{"formula": "Cs3ZnCl5", "sg": "I4/mcm", "case": "+1.5% uniaxial strain along [100], other dimensions held", "xc": "PBEsol", "remark": "doubtful", "directional harmonic mean hole mass ⟨1/mh*⟩⁻¹ [m_e]": 2.207}
{"formula": "Ge4SeSnTe4", "sg": "Cm", "case": "-1% biaxial strain in the (010) plane", "xc": "PBE", "directional harmonic mean hole mass ⟨1/mh*⟩⁻¹ [m_e]": 0.202}
{"formula": "marcasite-type osmium diantimonide", "case": "+1% uniaxial strain along [100]", "xc": "r2SCAN", "directional harmonic mean hole mass ⟨1/mh*⟩⁻¹ [m_e]": 0.437, "total energy per atom referenced to zero strain [meV/atom]": 1.471, "longitudinal stress in uniaxial tension (+) or compression (−) [GPa]": 2.186}
{"formula": "Mo4SSe7", "sg": "Cm", "xc": "GFN1-xTB (tight binding)", "remark": "doubtful: it relaxed to a cell whose proportions differ from the given one's by over 8%", "directional harmonic mean hole mass ⟨1/mh*⟩⁻¹ [m_e]": 1.243}
{"formula": "Si2N2O", "sg": "Cmc21", "case": "+3% biaxial strain in the (010) plane, other dimensions held", "xc": "PBE+D3(BJ)", "directional harmonic mean hole mass ⟨1/mh*⟩⁻¹ [m_e]": 2.010, "total energy per atom referenced to zero strain [meV/atom]": 21.64, "average of the two in-plane principal stresses (tension taken as positive) [GPa]": 9.630}
{"formula": "GaAl3O6", "sg": "R3", "case": "+2.4% biaxial strain in the (0001) plane", "xc": "PBE+D3", "directional harmonic mean hole mass ⟨1/mh*⟩⁻¹ [m_e]": 0.971}
{"formula": "PbS2Zn", "sg": "R-3m", "case": "-4.5% biaxial strain in the (0001) plane, other dimensions held", "xc": "AM05", "directional harmonic mean hole mass ⟨1/mh*⟩⁻¹ [m_e]": 0.301}
{"formula": "AlGa2InO6", "sg": "R3", "case": "-0.5% biaxial strain in the (0001) plane", "xc": "WC", "remark": "doubtful", "directional harmonic mean hole mass ⟨1/mh*⟩⁻¹ [m_e]": 1.477}
{"formula": "TaNbO5", "sg": "Pmc21", "case": "+3% biaxial strain in the (010) plane", "xc": "r2SCAN", "remark": "doubtful", "directional harmonic mean hole mass ⟨1/mh*⟩⁻¹ [m_e]": 4.923}
{"formula": "glaserite-type K3NaO8Se2", "sg": "P-3m1", "case": "+3% uniaxial strain along [1-100]", "xc": "SCAN", "remark": "doubtful", "directional harmonic mean hole mass ⟨1/mh*⟩⁻¹ [m_e]": 4.150}
{"formula": "Li2TiO3 (lithium metatitanate)", "sg": "C2/c", "xc": "PBE", "remark": "doubtful", "directional harmonic mean hole mass ⟨1/mh*⟩⁻¹ [m_e]": 1.131}
{"formula": "GeN8PbSi4", "sg": "I-4", "xc": "PBE", "directional harmonic mean hole mass ⟨1/mh*⟩⁻¹ [m_e]": 1.484}
{"formula": "Cu2O", "sg": "Pn-3m", "case": "+1.2% biaxial strain in the (001) plane", "xc": "PBEsol", "directional harmonic mean hole mass ⟨1/mh*⟩⁻¹ [m_e]": 0.400, "total energy per atom referenced to zero strain [meV/atom]": 0.334, "average of the two in-plane principal stresses (tension taken as positive) [GPa]": 0.489, "measured": "unstrained Cu2O (cuprite, Pn-3m): hole mass 0.575 m_e (time-resolved cyclotron resonance)"}
{"formula": "MgGeN2 (magnesium germanium nitride)", "sg": "R-3m", "xc": "PBE", "directional harmonic mean hole mass ⟨1/mh*⟩⁻¹ [m_e]": 0.699, "polycrystalline shear modulus in the Voigt-Reuss-Hill approximation [GPa]": 141.6, "Hill Young's modulus EH [GPa]": 338.6, "second-order elastic constant C11 [GPa]": 425.4, "second-order elastic constant C12 [GPa]": 108.0}
{"formula": "K2MgZnH6", "sg": "Fm-3m", "xc": "PBEsol", "remark": "doubtful: the gap is so narrow that the bands may be inverted", "directional harmonic mean hole mass ⟨1/mh*⟩⁻¹ [m_e]": 0.439}
{"formula": "HfZrTi2O8", "sg": "Pm", "case": "+1.5% uniaxial strain along [010]", "xc": "PBEsol", "directional harmonic mean hole mass ⟨1/mh*⟩⁻¹ [m_e]": 2.428, "total energy per atom referenced to zero strain [meV/atom]": 1.194, "longitudinal stress in uniaxial tension (+) or compression (−) [GPa]": 1.394}